r2SCAN gives La2Pd3PtSi4 [P-4m2] a computed band gap with SOC of 0.00 eV. r2SCAN predicts that NiTi2Te4 [C2/m] has a computed band gap with SOC of 0.00 eV. HSE06 predicts that SrCaSnN [Cmcm] has a computed band gap with SOC of 0.00 eV. HSE06 gives PtVSe5 [Cmcm] a computed band gap with SOC of 0.00 eV. r2SCAN predicts that Sc8Ge3SbTe4 [R-3m] has a computed band gap with SOC of 0.00 eV. r2SCAN predicts that double perovskite Sr2LuIrO6 has a computed band gap with SOC of 0.00 eV. r2SCAN predicts that Pd8SnBi2 [Immm] has a computed band gap with SOC of 0.00 eV. r2SCAN predicts that PdPt9Ga2 [P4/mmm] has a computed band gap with SOC of 0.00 eV. HSE06 gives LaWN3 [Amm2] a computed band gap with SOC of 0.00 eV. Measurements on LaWN3 (R3c) find a band gap of 1.2 eV (powder). r2SCAN+rVV10 gives BaHf4S8 [R-3m] a computed band gap with SOC of 0.00 eV. r2SCAN predicts that Sr3Rh2Sn7 [Cmmm] has a computed band gap with SOC of 0.00 eV. r2SCAN predicts that Y2HfInN [P4/mmm] has a computed band gap with SOC of 0.00 eV.